Calculated properties

At the PBE level, InScAl₂O₆(010) (space group P2₁/c) (t_film = 5.1 Å) shows an ionization potential of 6.1 eV.

As measured, bulk ZnSe (F-43m) has a band gap of 2.8 eV (bulk). According to PBE+D3, zinc-blende ZnSe(110) (t_film = 8.0 Å) has a calculated minimum direct energy gap of 2.071 eV.

At the PBEsol+D3(BJ) level, a neutral Se vacancy (site 4 of 7) in InGa7Se7S (space group P3m1) (48-atom cell, from the pure elements) (remark: doubtful: it includes the strain energy of another functional's geometry) shows an E_f of 3.1 eV.

According to HSE06, a neutral P vacancy (site 1 of 2) in In3P2As (space group P3m1) (24-atom cell) has a calculated E_gap (HOMO-LUMO) of 0.000 eV.

At the PBE level, a neutral silicon vacancy (next to 5 Co, 2 Ir and 6 Si) in IrCo₃Si₄ (space group R3) (periodic cell with 32 atoms) (remark: doubtful: the moment doesn't fit the electron count, so bands are partly filled on this k-mesh) shows a total magnetization of the cell of 3.574 μ_B and a maximum spin magnetic moment on a single atom of 0.382 μ_B.

At the PBE level, HfSnO₄ (space group Cmmm) shows a calculated maximum gap around the Fermi energy of 2.175 eV and a calculated E_gap (HOMO-LUMO) of 2.175 eV.

At the PBE+D3(BJ) level, Ga₄TeS₃ (space group P3m1) shows a cell parameter a of 3.724 Å, a unit cell dimension c of 15.67 Å, a calculated density of 4.434 g/cm3, an average nearest-neighbor distance ⟨d_NN⟩ of 2.414 Å and an avg. distance from S to its 3 NNs of 2.382 Å.

According to PBEsol, CsKCl₂ (space group P2₁/m) has a cell parameter a of 4.290 Å, a lattice constant b of 6.008 Å and a unit cell dimension c of 10.96 Å.

At the PBE level, GaAl₄As₄Sb(112̄0) (space group R3m) (t_film = 4.1 Å) shows an E_vac − E_CBM of 3.7 eV.

According to PBE, Li₉Al₄(110) (space group P1̄) (t_film = 13.0 Å) has a surface energy γ of 0.9 J m-2.

At the PBE level, WMoC (space group I4̄m2) (remark: without LO-TO splitting) shows a top zone-centre optical mode of 742 1/cm.

At the PET-OMAD-S (machine-learned potential) level, Ba₃LaAs₂(100) (space group Immm) (t_film = 4.7 Å) shows a surface energy γ of 0.2 J m-2.

According to r2SCAN, GaAl₃PSb₃ (space group Pm) has a formation energy per atom of -0.3 eV/atom.

In the lab, GeSe (Pnma) shows an electron affinity of 4.27 eV (ionisation energy less the band gap). According to PBEsol, a two-dimensional (2D) nanosheet of α-GeSe (space group Pnma) (1 monolayer) has an E_vac − E_CBM of 3.5 eV.

According to PBE, PbGeTi₂O₆ (space group I4mm) has a hole effective mass (harmonic mean over directions) of 0.849 m_e and a highest Gamma-point phonon wavenumber of the calculated cell of 834.6 1/cm.

According to PBEsol, Zn₅S₃Se₂(112̄0) (space group R3m) (t_film = 3.9 Å) has a surface energy γ of 0.4 J m-2.

According to HSE03, β-Ag₂Se(100) (t_film = 9.0 Å) has an ionization potential of 5.8 eV.

At the LDA level, the (111) surface of Mg3Cd (space group Pm-3m) (7.5 Å film) (remark: doubtful) shows an average DOS within approximately ±0.2 eV of the Fermi level of 0.546 states/eV per atom.

According to PBEsol, ScNbGa₂Sb₂(010) (space group Amm2) (t_film = 5.9 Å) has a work function of 4.1 eV.

At the HSE06 level, a two-dimensional (2D) nanosheet of PtS₂ (space group P3̄m1) (3 ML) shows an E_vac − E_CBM of 4.7 eV.

According to GLLB-SC, PbSnS₂ (space group P2₁/m) (remark: doubtful: the cells may differ in a second way, such as a distortion that only some of them made, so their differences needn't come from the stated change) has a m_e* of 0.24 m_e.

At the PBE level, the (110) surface of chalcopyrite MgSnAs2 (space group I-42d) (4.3 Å film) shows an average nearest-neighbor distance ⟨d_NN⟩ of 2.559 Å, a separation of the film's two opposite outermost atomic planes of 3.024 Å and a shortest nearest-neighbor distance of 2.538 Å.

At the MACE-MPA-0 (machine-learned potential) level, FeCo₂Ni₄ (space group R3̄m) shows a modulus of rigidity (Hill average) of 92.36 GPa, a Young's modulus (Voigt–Reuss–Hill average) of 239.6 GPa, an elastic stiffness c11 of 344.7 GPa, an elastic stiffness c12 of 134.1 GPa, an elastic stiffness c13 of 110.8 GPa and an elastic stiffness c33 of 371.6 GPa.

In the lab, Sn (I41/amd) shows a work function of 4.38 eV (average of many determinations). At the PBEsol level, a (110)-oriented surface of white tin (Sn) (t_film = 4.1 Å) shows a work function of 4.5 eV.